Calculated properties

1. orthorhombic VCaO₃, at 2 GPa: DFT (r2SCAN) density of states within about 0.4 eV of the Fermi level 0.364 states/eV per atom, spin polarisation near the Fermi level 91.07 %, largest spin moment on one atom 1.018 μB
2. Zr2CrHf2Mn (space group Cmcm): HISS (remark: doubtful: it relaxed to a cell whose proportions differ from the given one's by over 8%) density of states within about 0.4 eV of the Fermi level 0.641 states/eV per atom
3. W₂Nb₂CN₂ (space group No. 5), chemically ordered, Imm2: DFT (PBEsol) density of states within about 0.4 eV of the Fermi level 0.377 states/eV per atom
4. Pt2Al (space group Pmma): hybrid DFT (HSE06) density of states within about 0.4 eV of the Fermi level 0.169 states/eV per atom
5. CrCuBaAs₂ (space group No. 119), moments aligned in the same direction: AM05 density of states within about 0.4 eV of the Fermi level 0.490 states/eV per atom, spin polarisation near the Fermi level 71.82 %, largest spin moment on one atom 2.612 μB
6. Ni₅Co₆Nb (space group No. 65): HISS (remark: doubtful: the cell isn't fully relaxed) density of states within about 0.4 eV of the Fermi level 0.336 states/eV per atom, spin polarisation near the Fermi level 1.74 %, largest spin moment on one atom 1.974 μB
7. Al₅InP₃Sb₃ (space group No. 156), under biaxial strain of -1.6% in the (0001) plane: rSCAN density of states within about 0.4 eV of the Fermi level 0.071 states/eV per atom
8. Mo₃ReS₂Se₄Te₂ (space group No. 156): DFT (LDA) density of states within about 0.4 eV of the Fermi level 0.237 states/eV per atom
9. TaHf₂Cu₆As₆ (space group No. 162), under biaxial strain of -3% in the (11-20) plane: DFT (r2SCAN) density of states within about 0.4 eV of the Fermi level 0.347 states/eV per atom, energy relative to the unstrained cell 18.05 meV/atom, mean in-plane stress, positive in tension -5.827 GPa
10. AgMnSc₂C (space group No. 123): BLYP density of states within about 0.4 eV of the Fermi level 0.739 states/eV per atom, largest spin moment on one atom 2.318 μB
11. Zn₅FeY (space group No. 123): DFT (PBEsol) (remark: not the ground state) density of states within about 0.4 eV of the Fermi level 0.790 states/eV per atom, highest zone-centre vibration of the computed cell 262.8 cm⁻¹, largest spin moment on one atom 1.885 μB
12. AuMn₃W₂ (space group No. 194): PBEsol+SOC density of states within about 0.4 eV of the Fermi level 1.212 states/eV per atom, largest spin moment on one atom 0.458 μB, largest orbital moment on one atom, in size 0.009 μB
13. ordered In₂.₅Ga₀.₅Te₄ (space group No. 82), +1.5% [001] uniaxial strain: DFT (PBEsol) density of states within about 0.4 eV of the Fermi level 0.285 states/eV per atom, energy relative to the unstrained cell 0.604 meV/atom, uniaxial stress, positive in tension 0.410 GPa
14. LaMnGe (space group Pmmn), spins 90° spiral: AM05 density of states within about 0.4 eV of the Fermi level 1.012 states/eV per atom, largest spin moment on one atom 2.642 μB, energy relative to the parallel start -19.59 meV per Mn atom; vs lab value: LaMnGe (P4/nmm): ordered moment 2.41 μB (for Mn, 280 K, neutron powder diffraction)
15. Rh21CoPt2 (space group Immm): DFT (r2SCAN) density of states within about 0.4 eV of the Fermi level 1.319 states/eV per atom, spin polarisation near the Fermi level 2.00 %, largest spin moment on one atom 2.267 μB
16. Pd₈Cr (space group No. 139), magnetic ordering: ferromagnetic: DFT (r2SCAN) density of states within about 0.4 eV of the Fermi level 1.261 states/eV per atom, spin polarisation near the Fermi level 36.27 %, largest spin moment on one atom 3.233 μB
17. IrRuO₄ (space group No. 31), under biaxial strain of +2.4% in the (001) plane: SCAN (remark: doubtful: the average over energy may be far from the value at the Fermi level itself, and can even change the other way) density of states within about 0.4 eV of the Fermi level 0.458 states/eV per atom
18. V₅B₆ (space group No. 65), under biaxial strain of +2.4% in the (001) plane: TM density of states within about 0.4 eV of the Fermi level 0.393 states/eV per atom
19. Ni₃IrTi₃Si₅ (space group No. 160), under biaxial strain of +2% in the (0001) plane: optB88-vdW density of states within about 0.4 eV of the Fermi level 0.496 states/eV per atom
20. SrRh6Sn3As (space group P-6m2), +6.75% shear strain between [11-20] and [1-100]: DFT (r2SCAN) density of states within about 0.4 eV of the Fermi level 0.431 states/eV per atom, energy relative to the unstrained cell 15.58 meV/atom, shear stress 4.122 GPa
21. Bi2SbS4 (space group Imma), +2% uniaxial strain along [100], other dimensions held: DFT (PBEsol) density of states within about 0.4 eV of the Fermi level 0.340 states/eV per atom, energy relative to the unstrained cell 2.208 meV/atom, uniaxial stress, positive in tension 1.356 GPa
22. NiHf₂Si₃ (space group No. 69): DFT (LDA) density of states within about 0.4 eV of the Fermi level 0.265 states/eV per atom
23. Zn₄In₆Sr (space group No. 187): DFT (PBEsol) (remark: doubtful) density of states within about 0.4 eV of the Fermi level 0.407 states/eV per atom
24. MoV₂Se₆ (space group No. 1), chemically ordered, P1: rVV10 density of states within about 0.4 eV of the Fermi level 0.529 states/eV per atom, energy relative to the C2/m order 2.029 meV/atom